{"formula": "B4 Ni1 Y1", "sg": "I4/mmm", "xc": "r²SCAN", "electrical resistivity along the a axis at 300 K [micro-ohm cm]": 35, "electrical resistivity along the c axis at 300 K [micro-ohm cm]": 30}
{"formula": "ZrNbC2", "sg": "R-3m", "xc": "r²SCAN", "electrical resistivity along the a axis at 300 K [micro-ohm cm]": 24, "electrical resistivity along the c axis at 300 K [micro-ohm cm]": 20, "expt.": "Zr0.5Nb0.5C (alloy, Fm-3m): resistivity 68 μΩ cm (before irradiation)"}
{"formula": "BaNb7O9", "sg": "P4/mmm", "xc": "r²SCAN", "electrical resistivity along the a axis at 300 K [micro-ohm cm]": 27, "electrical resistivity along the c axis at 300 K [micro-ohm cm]": 110}
{"formula": "La1 Pt2 Zn2", "sg": "I4/mmm", "xc": "PBEsol + spin-orbit coupling", "electrical resistivity along the a axis at 300 K [micro-ohm cm]": 23, "electrical resistivity along the c axis at 300 K [micro-ohm cm]": 30}
{"formula": "Mg1 Nd1 Pt1", "sg": "P-62m", "xc": "r²SCAN", "electrical resistivity along the a axis at 300 K [micro-ohm cm]": 85, "electrical resistivity along the c axis at 300 K [micro-ohm cm]": 39}
{"formula": "Mg12 Sr1", "sg": "I4/mmm", "xc": "r²SCAN", "electrical resistivity along the a axis at 300 K [micro-ohm cm]": 16, "electrical resistivity along the c axis at 300 K [micro-ohm cm]": 9.4}
{"formula": "As1 S1 Sc2", "sg": "R-3m", "xc": "r²SCAN", "electrical resistivity along the a axis at 300 K [micro-ohm cm]": 19, "electrical resistivity along the c axis at 300 K [micro-ohm cm]": 18}
{"formula": "CaPdIn4", "sg": "Cmcm", "xc": "r²SCAN", "electrical resistivity along the a axis at 300 K [micro-ohm cm]": 12, "300 K resistivity in the b direction [micro-ohm cm]": 21, "electrical resistivity along the c axis at 300 K [micro-ohm cm]": 17}
{"formula": "Hf3 In3 Rh2", "sg": "P-62m", "xc": "PBEsol + spin-orbit coupling", "electrical resistivity along the a axis at 300 K [micro-ohm cm]": 57, "electrical resistivity along the c axis at 300 K [micro-ohm cm]": 16}
{"formula": "Ni2AuGe4", "sg": "R-3m", "xc": "r²SCAN", "electrical resistivity along the a axis at 300 K [micro-ohm cm]": 11, "electrical resistivity along the c axis at 300 K [micro-ohm cm]": 27}
{"formula": "Mn1 Pd6 Sb1", "sg": "P4/mmm", "xc": "PBEsol", "electrical resistivity along the a axis at 300 K [micro-ohm cm]": 25, "300 K resistivity in the b direction [micro-ohm cm]": 30, "electrical resistivity along the c axis at 300 K [micro-ohm cm]": 33}
{"formula": "Au1 Ca1 In2", "sg": "Cmcm", "xc": "PBEsol + spin-orbit coupling", "electrical resistivity along the a axis at 300 K [micro-ohm cm]": 14, "300 K resistivity in the b direction [micro-ohm cm]": 20, "electrical resistivity along the c axis at 300 K [micro-ohm cm]": 17, "expt.": "resistivity 25 μΩ cm (295 K)"}